DFT results

Calculations on rhombohedral ordered ZnS0.5Se0.5 [R-3m, #166] with DFT-PBE yield a volume of 17.9 Å³/atom.

Experiment gives NbTe2 (C2/m) a volume of 26.20 Å³/atom (diffraction). Calculations on 2H-NbTe2 with rev-vdW-DF2 yield a volume of 26.9 Å³/atom.

Calculations on Heusler InNi2Mg with DFT (LDA) yield a volume of 13.6 Å³/atom.

Experimentally, WO3 (P21/c) has a volume of 13.22 Å³/atom (diffraction). Calculations on tetragonal WO3 [P-421m, #113] with DFT-r2SCAN yield a volume of 14.0 Å³/atom.

Calculations on rhombohedral ordered GeS0.5Se0.5 [R-3m, #166] with DFT-r2SCAN yield a volume of 20.9 Å³/atom.

In the lab, unstrained CuNaO (I4/mmm) shows a volume of 15.27 Å³/atom (diffraction). With SevenNet-l3i5 (machine-learned potential), we obtain for tetragonal CuNaO [I4/mmm, #139] (-4.5% biaxial strain in the (100) plane) a volume of 14.7 Å³/atom.

With DFT-PBEsol, we obtain for orthorhombic IrRu3 [Pmm2, #25] (-1.5% biaxial strain in the (010) plane) a volume of 13.2 Å³/atom.

With PBE+U, we obtain for monoclinic Fe2Mn2Bi2O9 [P21/c, #14] a volume of 14.5 Å³/atom.

Calculations on orthorhombic AlInSc3N5 [Imm2, #44] (+1.5% biaxial strain in the (001) plane) with PET-OMat-S (machine-learned potential) yield a volume of 11.5 Å³/atom.

With DFT-PBEsol, we obtain for Ge9Si [R3m] (-2.4% biaxial strain in the (0001) plane) a volume of 21.6 Å³/atom.

Calculations on orthorhombic VGaO4 [Pmc21, #26] with DFT-PBE yield a volume of 11.5 Å³/atom.

Calculations on cubic CdMn7O12 [Im-3, #204] with PBE+U yield a volume of 10.5 Å³/atom.

Experimentally, NbAs (I41md) has a volume of 17.39 Å³/atom (diffraction). With DFT-r2SCAN, we obtain for cubic NbAs [Fm-3m, #225] a volume of 18.1 Å³/atom.

Calculations on Zr4TiN5 [C2/m] (+3% biaxial strain in the (001) plane) with DFT-PBE yield a volume of 12.2 Å³/atom.

With PET-OMat-S (machine-learned potential), we obtain for trigonal MoSiC2 [P3m1, #156] (-1.5% uniaxial strain along [0001]) a volume of 11.6 Å³/atom.

With PET-OMat-S (machine-learned potential), we obtain for Pd5NiTe6 [P-3m1] (-2.25% uniaxial strain along [0001]) a volume of 21.3 Å³/atom.

With PBE+D4, we obtain for AlBP2 [P-3m1] a volume of 14.2 Å³/atom.

Calculations on hexagonal Cd3EuBa2O6 [P6322, #182] with PBE+U yield a volume of 20.7 Å³/atom.

Calculations on trigonal GaScYN3 [P3m1, #156] with PET-MAD-S 1.6 (machine-learned potential) yield a volume of 11.7 Å³/atom.

Measurements on PtSi (Pnma) at ambient pressure find a volume of 14.79 Å³/atom (diffraction). Calculations on orthorhombic PtSi (at 1.5 GPa) with PET-OMAD-S (machine-learned potential) yield a volume of 14.8 Å³/atom.

With SevenNet-0 (machine-learned potential), we obtain for orthorhombic Al4Ni3Pt [Cmmm, #65] a volume of 12.7 Å³/atom.

With DFT-r2SCAN, we obtain for trigonal Al2Cd [P-3m1, #164] a volume of 18.1 Å³/atom.

Calculations on tetragonal FeNi [P4/mmm, #123] with PET-OMat-S (machine-learned potential) yield a volume of 11.2 Å³/atom.

Calculations on orthorhombic VHfB2 [Pmc21, #26] with PET-MAD-S 1.6 (machine-learned potential) yield a volume of 11.0 Å³/atom.